First-principles data

formula	space group	system	expt.	theory	calculated band-gap energy [eV]
KSb5S8	Pc	-	optical gap 1.82 eV (crystalline)	PBE	1.57
antifluorite Na2Se	Fm-3m	on the r2SCAN+rVV10 structure	-	G0W0@r²SCAN	4.23
pyrochlore AgSbO3	-	with r2SCAN cell and atomic positions	band gap 2.3 eV (powder, spectroscopic ellipsometry)	CAM-B3LYP	5.20
chalcopyrite CdSiP2	-	with r2SCAN cell and atomic positions	band gap 2.2 eV (chalcopyrite, 298 K)	HISS	2.27
rock-salt SrO	Fm-3m	on the r2SCAN structure	band gap 5.7 eV	mTASK	5.45
tetragonal Ba3InS4Cl	#140	after r2SCAN+rVV10 structural relaxation	-	PBE0	4.56
tetragonal WOCl4	#79	-	-	PBE0	3.77
Cs2SO4	Pnma	-	-	r²SCAN0	8.26